Calculated properties

## Pt [P6<sub>3</sub>/mmc]
r²SCAN+rVV10 results
volume: 15.2 Å³ per atom
measured: Pt (Fm-3m): volume 15.08 Å³/atom (diffraction)

## Ba2ZnAl [R3m]
HSE06 results
formation energy: -0.18 eV per atom

## Ca3Ag [P-6m2]
LDA (VWN) results
remark: doubtful
mean Fermi velocity: 3.294 10⁵ m/s

## HfPdCuSi2 [I-4m2]
r²SCAN+SOC results
volume: 14.8 Å³ per atom

## SiGe<sub>3</sub>O<sub>8</sub> [P-4]
r2SCAN results
mean electronic relative permittivity: 2.500
long-wavelength refractive index (mean over directions): 1.581
birefringence (extraordinary less ordinary index): 0.012

## Ru<sub>2</sub>InSn [P4/mmm]
PBEsol+DMFT results
largest lasting moment of a d shell in the paramagnet: 0.069 μB
largest instantaneous moment of a d shell: 1.431 μB
mass enhancement of the quasiparticles: 1.165

## Ga<sub>3</sub>P<sub>2</sub>As [Pmn2<sub>1</sub>]
LDA results
remark: doubtful: it includes the strain energy of another functional's geometry
formation energy: -0.36 eV per atom

## BaLaGa<sub>2</sub>O<sub>6</sub> [Fm-3m]
PBEsol results
formation energy: -2.35 eV per atom

## K<sub>4</sub>NiSb<sub>2</sub>S<sub>8</sub> [P-1]
HISS+SOC results
electron effective mass: 1.31 electron masses

## wurtzite BeTe [P6<sub>3</sub>mc], -1.2% (0001) biaxial strain
r2SCAN results
volume: 22.2 Å³ per atom

## CaPtF [R-3m]
r2SCAN results
volume: 18.8 Å³ per atom

## TiIrRhCd [I-4m2], on the lattice of TiIrRhIn
r2SCAN results
lowest optical phonon at the zone centre (negative if imaginary): 128.1 cm⁻¹

## Ba<sub>4</sub>SbP [Cmcm]
HSE06 results
volume: 39.8 Å³ per atom

## LaCo<sub>3</sub>B<sub>2</sub> [P6/mmm]
PBEsol results
density of states within about 0.4 eV of the Fermi level: 0.621 states/eV per atom
highest zone-centre vibration of the computed cell: 613.9 cm⁻¹

## BAl<sub>3</sub>P<sub>3</sub>Sb [Amm2]
PBEsol results
lowest optical phonon at the zone centre (negative if imaginary): 80.92 cm⁻¹

## AcGaF<sub>6</sub> [R-3m]
HSE06+BSE results
binding energy of the lowest direct exciton: 1.252 eV
refractive index at 589 nm with excitons: 1.634

## YIn<sub>2</sub>AlN<sub>4</sub> [Pm]
MGGAC results
hole mass (harmonic mean over directions): 1.562 m_e

## WMoNi<sub>2</sub> [Pm]
EAM (force field) results
remark: without LO-TO splitting
highest zone-center phonon: 258 cm⁻¹

## LiZrIrPb [F-43m]
PBEsol results
remark: doubtful: two programs disagree under PBEsol
electron effective mass: 2.79 electron masses

## B20 PdAl, -1% (001) biaxial strain
r2SCAN results
density: 7.786 g/cm³
mean distance to the nearest neighbour: 2.546 Å
shortest distance from Al to its first shell of neighbours: 2.546 Å
longest distance from Al to its first shell of neighbours: 2.660 Å
strain normal to the (001) plane: 0.873 %
measured: unstrained PdAl (rhombohedral, R-3): density 7.75 g/cm³ (298 K, X-ray density, X-ray diffraction)

## SnHfSSe<sub>3</sub> [P3m1]
rVV10 results
remark: without LO-TO splitting
highest zone-center phonon: 300 cm⁻¹

## Ti<sub>2</sub>Ta<sub>2</sub>Mo [P-1]
LDA results
density of states within about 0.4 eV of the Fermi level: 1.282 states/eV per atom

## CdO [Fm-3m], -1.5% biaxial strain in the (110) plane
r2SCAN results
density: 8.301 g/cm³
mean distance to the nearest neighbour: 2.318 Å
shortest distance from O to its first shell of neighbours: 2.318 Å
longest distance from O to its first shell of neighbours: 2.355 Å
strain normal to the (110) plane: 1.622 %
measured: unstrained CdO (Fm-3m): density 8.15 g/cm³ (293 K, crystalline)

## Li<sub>2</sub>InBiTe<sub>4</sub> [P2/m]
HSE06 results
formation energy: -0.60 eV per atom

## LiSnAs [R-3m], (10-10) biaxial strain, ε<sub>∥</sub> = -3%, ε<sub>⊥</sub> = 0
LDA results
energy relative to the unstrained cell: 14.79 meV/atom
mean in-plane stress, positive in tension: -3.858 GPa

## TiAgZn [P-6m2]
LAK results
density of states within about 0.2 eV of the Fermi level: 0.722 states/eV per atom
mean Fermi velocity: 3.300 10⁵ m/s

## Cs<sub>2</sub>CaO<sub>2</sub> [P-3m1]
PET-OMat-S+D3(BJ) (machine-learned potential) results
volume: 23.5 Å³ per atom

## Nb<sub>4</sub>TiMo<sub>3</sub> [P4/mmm]
r²SCAN+SOC results
density of states within about 0.2 eV of the Fermi level: 0.984 states/eV per atom

## orthorhombic SnS [Pnma], (010) biaxial strain, ε<sub>∥</sub> = -3.6%, ε<sub>⊥</sub> = 0
HSE06 results
theoretical band gap: 1.08 eV
measured: unstrained SnS (herzenbergite, Pnma): band gap 1.1 eV (indirect)

## Ta<sub>2</sub>SiGe [Cmmm]
r2SCAN results
formation energy: -0.14 eV per atom

## CsOsF<sub>6</sub> [R-3m], +3.6% [1-100]/[11-20] shear strain
HSE06 results
theoretical band gap: 3.70 eV

## LaCu<sub>2</sub>Al<sub>3</sub> [P6/mmm]
PET-OMat-S (machine-learned potential) results
elastic constant C44: 71.46 GPa
Poisson's ratio (Hill average): 0.233
longitudinal speed of sound in a polycrystal: 5.517 km/s
transverse speed of sound in a polycrystal: 3.256 km/s
elastic Debye temperature: 411.1 K